Crystal; Space group; Theory; Remark; Result; measured
rhombohedral molybdenum diboride; -; DFT (PBE); -; volume per atom 9.2 Å³ per atom; MoB2 (P6/mmm): volume 8.36 Å³/atom (diffraction)
B4 Mn3 O12; R32; DFT (PBE); -; magnetization M 0.00 μB per atom; -
NaUN2; I41/amd; DFT (PBE); -; "maximum local moment m_max 0.75 μ_B; saturation magnetisation μ_0M_s 0.00 T; FM stabilisation energy against the most favourable competing order -23 meV per magnetic atom"; -
Ba1 Bi2 Pb1; P4/mmm; r2SCAN+rVV10; -; enthalpy of formation -0.55 eV atom⁻¹; -
Eu1 Ge1 Hg1 Se4; Ama2; r2SCAN+rVV10; -; "D_calc 6.54 g/cm^3; E_compound − E_competing phases -10 meV per atom; cohesive energy of the solid 3.47 eV atom⁻¹"; density 6.606 g/cm³ (orthorhombic, calculated from X-ray cell)
NdBO3; Pnma; DFT (PBE); -; volume per atom 12.0 Å³ per atom; volume 11.73 Å³/atom (diffraction)
sodium hexafluoronickelate(III); P21/c; r2SCAN+U; the magnetic order is undecided; "maximum local moment m_max 0.90 μ_B; saturation magnetisation μ_0M_s 0.10 T; FM stabilisation energy against the most favourable competing order 0.0 meV per magnetic atom"; -
CuPdS4; P2/m; r2SCAN+rVV10; -; magnetization M 0.00 μB per atom; -